DFT results

We ran GGA-PBEsol on YNiSb (F-43m) (-3.6% biaxial strain in the (001) plane) and found that its lowest zone-centre optic mode frequency (negative when imaginary) is 168.9 cm-1, its directionally averaged lattice thermal conductivity κ_L at 300 K is 12.30 W m⁻¹ K⁻¹, its κ_L (⊥ c, 300 K) is 13.29 W m⁻¹ K⁻¹, its c-axis component of the lattice thermal conductivity tensor at 300 K is 10.33 W m⁻¹ K⁻¹ and its isotropic average of the lattice thermal conductivity tensor at 300 K in the absence of isotopic disorder is 12.62 W m⁻¹ K⁻¹. Experiment gives unstrained YNiSb (F-43m) a thermal conductivity of 2.3 W/(m K) (300 K, lattice part). We ran GGA-PBEsol on AgCuGa2O4 (P-6m2) (-2.4% biaxial strain in the (0001) plane) and found that its lowest zone-centre optic mode frequency (negative when imaginary) is 44.88 cm-1.